B20 CoGe (P213): calculated and measured properties

Lattice constant a. Calculations give 4.568 Å with PBEsol, 4.636 Å with PBE, 4.525 Å with LDA and 4.579 Å with r2SCAN. In the lab it is 4.637 Å (cubic B20 (FeSi type), powder, earlier published value), 4.631 Å (B20 (FeSi type), X-ray powder diffraction) and 4.64 Å (295 K, powder X-ray diffraction).

Band gap. Calculations give 0.00 eV with SCAN, 0.00 eV with PBE+rVV10L, 0.00 eV with sX-LDA, 0.00 eV with vdW-DF, 0.00 eV with LAK, 0.00 eV with LDA, 0.00 eV with PBE0, 0.00 eV with PBEsol, 0.00 eV with r2SCAN, 0.00 eV with PBE, 0.00 eV with optPBE-vdW, 0.00 eV with HSE06, 0.00 eV with TPSS and 0.00 eV with AM05. Measurements give 0 eV (metallic, no gap).

Debye temperature. Calculations give 439 K with r2SCAN, 450.5 K with PBEsol, 465.8 K with LDA and 436.7 K with PET-OMAD-S (machine-learned potential). Measurements give 403 K (calorimetric, T^3 term of the low-temperature heat capacity).